Simulation summary

wurtzite AlN (space group P63mc), at 15 GPa by AM05 → cell volume per atom 9.8 Å3/atom [experiment: AlN (P63mc) at ambient pressure: volume 10.43 Å³/atom (diffraction)]
GaAs, -1% biaxial strain in the (001) plane by PET-MAD-S 1.6 (machine-learned potential) → cell volume per atom 22.6 Å3/atom [experiment: unstrained GaAs (F-43m): volume 22.59 Å³/atom (diffraction)]
InMgLi₂ (space group No. 225) by DFT-LDA → cell volume per atom 17.4 Å3/atom
hcp Sc (space group P63/mmc) by PET-OMAD-S (machine-learned potential) → cell volume per atom 23.6 Å3/atom [experiment: volume 25.00 Å³/atom (diffraction)]